At the BEEF-vdW level, the Co5V2Ta (100) surface (I4/mmm) (slab thickness = 7.2 Å) (remark: doubtful: it includes the strain energy of another functional's geometry) shows a surface energy σ of 2.9 J/m2.
At the SevenNet-0 (machine-learned potential) level, CoHfSi (Pnma) shows a volume per atom of 14 Å³/atom.
According to DFT (r2SCAN), Pb(Ag) in Ag2MgGeS4 (Pmn21) (Pb doping level: 25%) has a lattice constant a of 7.698 Å, a lattice constant b of 7.388 Å, a c of 6.658 Å, an average distance from the dopant site to its 4 nearest neighbors of 2.840 Å and a change in cell volume per atom of 5.527 %.
According to hybrid DFT (HSE06), neutral Li(i) in RbCuCl3 (rubidium copper trichloride) (C2/c) (40-atom cell, μi = μi(pure element)) (remark: doubtful: it includes the strain energy of another functional's geometry) has an energy of formation of -2.4 eV.
According to hybrid DFT (HSE06), Li2CuAs (P-3m1) has an average DOS within approximately ±0.4 eV of the Fermi level of 0.034 states/eV per atom.
At the DFT (r2SCAN) level, Gd substituting for Ru in B2 RuAl (Pm-3m) (6.25% Gd) shows an average DOS within approximately ±0.4 eV of the Fermi level of 0.687 states/eV per atom, a spin polarization near the Fermi level of -0.15 %, a net μ_spin per cell of 6.984 μ_B and a largest local spin magnetic moment μ_spin of 6.836 μ_B.
According to HSE12s, the (10-10) surface of FeCo5 (P-3m1) (6.8 Å film) (remark: doubtful: it includes the strain energy of another functional's geometry) has a surface energy σ of 3.3 J/m2.
At the WC level, the RuY6Sb2 (10-10) surface (P-62m) (slab thickness = 14.1 Å) (remark: doubtful: it includes the strain energy of another functional's geometry) shows a surface energy σ of 1.0 J/m2.
At the DFT (r2SCAN) level, Sn(Ge) (site 4 of 5) in Ge5Si7 (Pmm2) (Sn doping level: 20%) shows a calculated largest Eg near the Fermi energy of 0.369 eV and a calculated E_LUMO − E_HOMO of 0.369 eV.
At the r2SCAN+D3(BJ) level, the (010) surface of R-Nb2O5 (C2/m) (7.6 Å film) shows an ionisation energy of 6.8 eV. As measured, Nb2O5 (phase not stated) has an ionisation energy of 7.79 eV.
According to HSEsol, the (100) surface of KGdPdO3 (C2/m) (18.8 Å film) has an ionisation energy of 4.3 eV.
According to DFT (PBEsol), PtCuF6 (R-3) has a volume per atom of 12 Å³/atom. In experiments on PtCuF6 (P-1), the volume is 12.28 Å³/atom (diffraction).
According to r2SCAN+D3(BJ)-ATM, the (11-20) surface of Cd3STe2 (P3m1) (11.1 Å film) has an ionisation energy of 5.6 eV.
According to DFT (r2SCAN), Pt4Cr (I4/m) has a bulk modulus B0 of 233 GPa.
According to DFT (PBEsol), SnTiScNaO6 (R3) has a volume per atom of 11 Å³/atom.
At the DFT (r2SCAN) level, AgNi2La2 (P4/mbm) shows a volume per atom of 22 Å³/atom.